Calculated properties

- tetragonal V$_{3}$Se (No. 121), lattice parameters set to V$_{3}$S values: HSE06 hybrid DFT theoretical VBM–CBM gap 0.0 eV
- orthorhombic Cd$_{4}$SSe$_{3}$ (No. 25), lattice parameters set to Hg$_{4}$SSe$_{3}$ values: evGW0@r2SCAN theoretical VBM–CBM gap 1.6 eV
- tetragonal Mg$_{4}$Pd$_{3}$In (No. 123): HLE17 theoretical VBM–CBM gap 0.0 eV
- orthorhombic B$_{4}$P$_{3}$Sb (No. 38): DFT (PBEsol) theoretical VBM–CBM gap 0.3 eV
- Y6IrS12 (R-3): HSE06 hybrid DFT theoretical VBM–CBM gap 0.0 eV
- rhombohedral HfTeHI (No. 160), sheared by +4.5% between the [1-100] and [0001] axes: HSE06+D3 theoretical VBM–CBM gap 2.0 eV
- CoInNi4 (Pm): HSE06 hybrid DFT theoretical VBM–CBM gap 0.0 eV
- tetragonal Ag$_{3}$Hg$_{2}$F$_{7}$ (No. 139), at 16 GPa: HSE06 hybrid DFT theoretical VBM–CBM gap 1.3 eV
- MgB2Se4 (I4/m), on the lattice of MgB2S4: HSE06 hybrid DFT theoretical VBM–CBM gap 1.7 eV
- Ti4InN2S (P-6m2), -2.4% biaxial strain in the (11-20) plane: MVS theoretical VBM–CBM gap 0.0 eV
- trigonal Ta$_{3}$Cr$_{2}$Mo$_{4}$ (No. 164), uniaxially strained by +0.75% along [1-100]: optPBE-vdW theoretical VBM–CBM gap 0.0 eV
- titanium aluminum carbide 312 MAX phase, sheared by +4.5% between the [1-100] and [0001] axes: DFT-LDA theoretical VBM–CBM gap 0.0 eV [expt.: unstrained Ti3AlC2 (MAX phase, P63/mmc): band gap 0 eV (a metal, no gap)]
- Zn3As2 (P-3m1), on the lattice of Zn3Sb2: r2SCAN meta-GGA theoretical VBM–CBM gap 0.0 eV [expt.: unstrained Zn3As2 (α): band gap 0.93 eV (298 K)]
- orthorhombic La$_{3}$Pd$_{4}$Si$_{4}$ (No. 71): TM theoretical VBM–CBM gap 0.0 eV [expt.: band gap 0 eV (a metal, no gap)]
- Ru2IrO6 (P-3m1), -1.6% biaxial strain in the (0001) plane: HSEsol+SOC theoretical VBM–CBM gap 0.0 eV
- monoclinic C$_{4}$HN$_{5}$ (No. 14): DD-r2SCANH theoretical VBM–CBM gap 6.9 eV
- hexagonal BaAs (No. 187): PBE0 theoretical VBM–CBM gap 1.6 eV
- rhombohedral Zn$_{2}$AlBiO$_{6}$ (No. 146): DSH theoretical VBM–CBM gap 2.7 eV
- cubic Zn$_{6}$TiO$_{8}$ (No. 225): B1WC theoretical VBM–CBM gap 2.9 eV
- cubic Ca$_{2}$YSbO$_{6}$ (No. 225): mBJ theoretical VBM–CBM gap 5.4 eV
- Pb3Zn2S2Te3 (Imm2): BEEF-vdW theoretical VBM–CBM gap 0.4 eV
- trigonal Ca$_{2}$AsI (No. 156), sheared by +2.25% between the [0001] and [1-100] axes: HSE06@PBE theoretical VBM–CBM gap 2.8 eV
- LiP3O8 (C2/m), on the lattice of LiAs3O8: mBEEF (remark: doubtful: it relaxed to a cell whose proportions differ from the given one's by over 8%) theoretical VBM–CBM gap 3.3 eV
- tetragonal InAlPSb (No. 115), lattice parameters set to InGaPSb values: DFT (PBEsol) theoretical VBM–CBM gap 0.3 eV